Calculated properties

- Nb5Si3 (pentaniobium trisilicide) (space group I4/mcm, No. 140): HSE06+D3 atomic volume 15.2 A^3/atom [observed: volume 15.91 Å³/atom (diffraction)]
- A15 V3Sn: r2SCAN+D4 atomic volume 15.7 A^3/atom [observed: volume 14.99 Å³/atom (diffraction)]
- orthoferrite TbFeO3: PBE+U heat of formation -2.78 eV per atom [observed: formation enthalpy -1384 kJ/mol, or -2.869 eV/atom (compiled experimental thermochemistry)]
- NaB3O5 (sodium triborate) (space group P21/c, No. 14): BEEF-vdW atomic volume 11.5 A^3/atom [observed: volume 11.12 Å³/atom (diffraction)]
- chalcopyrite ZnSiP2 (space group I-42d): revPBE atomic volume 19.7 A^3/atom
- RbSc(SeO3)2 (space group P63mc): AM05 atomic volume 17.4 A^3/atom [observed: volume 16.57 Å³/atom (298 K, diffraction)]
- spinel cadmium ferrite (space group Fd-3m, No. 227), on the r2SCAN+U structure: LC-ωPBE theoretical E_gap 8.77 eV [observed: band gap 2.3 eV (n-type electrode)]
- Bi4O3(BO3)2 (space group P21/c, No. 14): HSEsol lattice parameter a 11.041 Å, b-axis lattice constant 6.563 Å, c lattice constant 10.982 Å, unit-cell angle β 91.00 degrees
- TbInO3 (terbium indate) (space group P63cm, No. 185): revTPSS heat of formation -2.60 eV per atom
- hcp titanium, on the r2SCAN structure: RPA incompressibility 113 GPa [observed: bulk modulus 108.4 GPa (α)]
- Ba4Ru3O10 (space group Cmce): r2SCANh theoretical smallest direct gap 1.31 eV
- MnP-type chromium arsenide: revPBE+D3 spin moment at the Cr site 1.86 Bohr magnetons, spin moment at the As site 0.01 Bohr magnetons [observed: ordered moment 1.7 μB (MnP type, for Cr, double-helical magnetic order)]